Calculated properties

Compound & Symmetry & System & measured & Method & Remark & Highest Γ-point phonon frequency [cm^-1] \\
\hline
Nb$_{2}$Ge$_{3}$C$_{5}$ & R3m & - & - & PET-OMAD-S (machine-learned potential) & without LO-TO splitting & 706 \\
vacancy-ordered double perovskite Cs$_{2}$SnCl$_{6}$ & - & -1% biaxial strain in the (110) plane & unstrained Cs2SnCl6 (vacancy-ordered double perovskite, Fm-3m): highest zone-centre phonon 308 cm⁻¹ (powder, Raman spectroscopy) & PET-OMAD-S (machine-learned potential) & without LO-TO splitting & 296 \\
CdZnTe$_{2}$ & P3m1 & +3% biaxial strain in the (0001) plane, other dimensions held & - & bond-order (force field) & without LO-TO splitting & 213 \\
RbMg$_{2}$AsSe & I-4m2 & - & - & MACE-MPA-0 (machine-learned potential) & without LO-TO splitting & 292 \\
InY$_{2}$AlN$_{4}$ & P3m1 & - & - & PET-OMat-S (machine-learned potential) & without LO-TO splitting & 726 \\
InS & C2/m & +1% biaxial strain in the (001) plane & unstrained InS (Pnnm): highest zone-centre phonon 317.6 cm⁻¹ (single crystal, 300 K, Raman scattering) & r2SCAN+rVV10 & without LO-TO splitting & 298 \\
MgCdZn$_{2}$S$_{4}$ & P3m1 & -1% biaxial strain in the (0001) plane & - & GGA-PBEsol & without LO-TO splitting & 384 \\
K$_{2}$TaVO$_{6}$ & P4/mmm & on the lattice of K2TaNbO6 & - & MACE-MPA-0 (machine-learned potential) & without LO-TO splitting & 627 \\